Simulation summary

tetragonal Zn₅Cu₄ in I4/mmm by hybrid DFT (HSE06) => density of states within about 0.2 eV of the Fermi level 0.185 states/eV per atom
AuCu3 in P63/mmc by HSEsol => density of states within about 0.2 eV of the Fermi level 0.244 states/eV per atom
cubic BaSr₃Cl₈ in Pm-3m by DFT (PBEsol) => bulk modulus 37 GPa
tetragonal Mg₃ZnO₄ in I-42m by SevenNet-0 (machine-learned potential) => formation energy -2.35 eV per atom
cubic LaPd₄Zn in F-43m by PET-OMAD-S (machine-learned potential) => volume 17.7 Å³ per atom
EuLa2Ga3 in P4/mmm by PET-OMat-S (machine-learned potential) => shear modulus (Hill average) 22.49 GPa, Young's modulus (Hill average) 57.88 GPa, elastic constant C11 59.61 GPa, elastic constant C12 35.94 GPa, elastic constant C13 39.38 GPa, elastic constant C33 58.48 GPa
trigonal PbZn₃SSe₃ in P3m1 by DFT (PBEsol) => theoretical band gap 0.56 eV
orthorhombic Zr₂SiGe in Pmn2₁ by DFT (PBEsol) => theoretical band gap 0.00 eV
tetragonal AISe, -4.5% uniaxial strain parallel to [110] by DFT (r2SCAN) => energy relative to the unstrained cell 7.192 meV/atom, uniaxial stress, positive in tension -1.776 GPa
NiAs-type titanium monoarsenide by DFT (PBEsol) => resistivity at 300 K 37.6 μΩ cm
orthorhombic gallium monosulfide in Pnnm, +2% uniaxial strain parallel to [100] by DFT (r2SCAN) => lowest optical phonon at the zone centre (negative if imaginary) 67.81 cm⁻¹, mean electronic relative permittivity 6.307, long-wavelength refractive index (mean over directions) 2.511 [experimental value: GaS (P63/mmc): electronic permittivity 7.2 (in the basal plane, at 295 K, by far-infrared transmission, on a single crystal); unstrained GaS (P63/mmc): refractive index 2.715 (at 633 nm)]
monoclinic BaCaNi in P2₁/m by hybrid DFT (HSE06) => volume 35.8 Å³ per atom
tetragonal IrPtSn₄ in P4/mmm, biaxial ε∥ = +1.6%, (001) plane by DFT (r2SCAN) => mean in-plane stress, positive in tension 2.859 GPa
monoclinic Zr₃S₃SeTe₂ in Cm, biaxial ε∥ = +3%, (001) plane by HSE06+D3(BJ) => theoretical smallest direct gap 1.089 eV
cubic potassium hexafluorophosphate in Fm-3m by optB88-vdW => volume 19.0 Å³ per atom [experimental value: KPF6 (Pa-3): volume 14.32 Å³/atom (diffraction)]
cubic Mg₆ZnGa in Pm-3 by DFT (PBEsol) => volume 20.0 Å³ per atom